Compound	Space group	experiment	Method	Result
sulvanite NbCu3Te4	P-43m	-	LDA	energy of formation -0.26 eV/atom
rhombohedral LaAlO3	R-3c	volume 10.85 Å³/atom (diffraction)	r2SCAN	volume 10.9 Å³/atom
Cu4Li2Pt	I4/mmm	-	r²SCAN+SOC	density of states within about 0.2 eV of the Fermi level 0.262 states/eV per atom
Ag2InKF4	Pm	-	r2SCAN	lowest optical phonon at the zone centre (negative if imaginary) 27.22 cm⁻¹